Benchmark for Li2C6H4O8S2·4H2O (P-1)

Volume
- calculated, r²SCAN+rVV10: 8.82 Å³/atom
- lab: 9.38 Å³/atom (295 K, diffraction)